First-principles data

formula	symmetry	case	theory	remark	result	experimental value
TaNb3Se6	Pm	+2% biaxial strain in the (001) plane, other dimensions held	PBEsol	-	mean distance to the nearest neighbour 2.575 Å; shortest distance from Nb to its first shell of neighbours 2.517 Å; longest distance from Nb to its first shell of neighbours 2.980 Å	-
AgCuCoSn	F$\bar{4}$3m	-	PBEsol	-	magnetic moment 0.1 μB/atom	-
α-SnS	Pnma	-2.4% biaxial strain in the (100) plane	rVV10	-	energy relative to the unstrained cell 8.129 meV/atom; mean in-plane stress, positive in tension -2.206 GPa	-
MgZn2O3	P3m1	+0.75% biaxial strain in the (0001) plane	PBE0@PBE	-	calculated band gap 3.6 eV	MgZn2O3 (alloy, P63mc): band gap = 3.99 eV (film, optical transmission)
RbAuSe	Cmcm	+1.6% (100) biaxial strain	r²SCAN	-	electron effective mass 0.40 m_e	-
Nb3WO8	C2/m	-0.75% uniaxial strain along [010]	PBEsol	-	longest distance from O to its first shell of neighbours 2.076 Å; mean transverse strain 0.207 %	-
Ca2NCl	P-3m1	-	HSE06	-	calculated band gap 3.3 eV	-
Sc$_{2}$InAlN$_{4}$	P2/m	strained +5.4% in shear between [100] and [010]	PBEsol	-	calculated smallest direct gap 1.391 eV	-
WRuIrCo	Pmmm	-	PBEsol	-	bulk modulus 345 GPa	-
Ba$_{2}$RuTaO$_{6}$	P4/mmm	-	r²SCAN	-	density of states within about 0.2 eV of the Fermi level 0.208 states/eV per atom; spin polarisation near the Fermi level -76.78 %; largest spin moment on one atom 0.831 μB	-
Sn$_{2}$GeSi$_{5}$	Cmm2	-	PBE	-	lattice constant a 8.150 Å; lattice constant b 8.176 Å; lattice constant c 5.829 Å; density 3.852 g/cm³; mean distance to the nearest neighbour 2.463 Å	-
bütschliite K$_{2}$CaC$_{2}$O$_{6}$	-	-0.5% (0001) biaxial strain	PET-OMAD-S (machine-learned potential)	-	volume 14 Å³/atom	unstrained K2CaC2O6 (R-3m): volume = 13.76 Å³/atom (diffraction)
Ga$_{3}$PSb$_{2}$	Imm2	-1.2% (010) biaxial strain	r²SCAN	-	volume 25 Å³/atom	-
zinc tin nitride	P$\bar{6}$m2	lattice parameters set to ZnGeN$_{2}$ values	PBEsol+D3(BJ)	-	density of states within about 0.2 eV of the Fermi level 0.203 states/eV per atom	-
AlVRe$_{2}$	F$\bar{4}$3m	[001] axis strained uniaxially by +3%	LDA	-	density of states at the Fermi level 0.912 states/eV per atom; mean Fermi velocity 3.756 10⁵ m/s; energy relative to the unstrained cell 4.115 meV/atom; uniaxial stress, positive in tension 3.282 GPa	-
Ti$_{2}$W$_{5}$	Fmmm	-	PBEsol	-	calculated band gap 0.0 eV	-
CoNi3Si8	C2/m	+0.5% uniaxial strain along [010]	PET-MAD-S 1.6 (machine-learned potential)	-	volume 13 Å³/atom	-
iron monosilicide	Fm$\bar{3}$m	-	RPBE	not the ground state	density of states within about 0.2 eV of the Fermi level 1.499 states/eV per atom; mean Fermi velocity 2.727 10⁵ m/s; spin polarisation near the Fermi level -58.33 %; largest spin moment on one atom 1.600 μB; energy relative to the P213 structure 737.2 meV/atom	-
Ga$_{6}$N$_{5}$P	Cm	-	GFN1-xTB (tight binding)	-	lowest optical phonon at the zone centre (negative if imaginary) 68.64 cm⁻¹	-
Zn$_{8}$S$_{7}$Te	P3m1	-	PBEsol	-	lattice constant a 3.850 Å; lattice constant c 25.22 Å; density 4.488 g/cm³; mean distance to the nearest neighbour 2.335 Å; shortest distance from Zn to its first shell of neighbours 2.291 Å; longest distance from Zn to its first shell of neighbours 2.611 Å	-
Pb$_{2}$HfSnO$_{6}$	P4/mmm	-	PBEsol	doubtful	hole mass (harmonic mean over directions) 1.633 m_e	-
MnFePd$_{3}$Ni$_{3}$	P4mm	-0.5% (001) biaxial strain	r²SCAN+rVV10	-	calculated band gap 0.0 eV	-
La$_{2}$TaSbO$_{8}$	Cm	-	r²SCAN	-	calculated smallest direct gap 4.094 eV	-
BaMg$_{14}$Ga	Amm2	+1% (010) biaxial strain	vdW-DF	-	density of states within about 0.4 eV of the Fermi level 0.463 states/eV per atom	-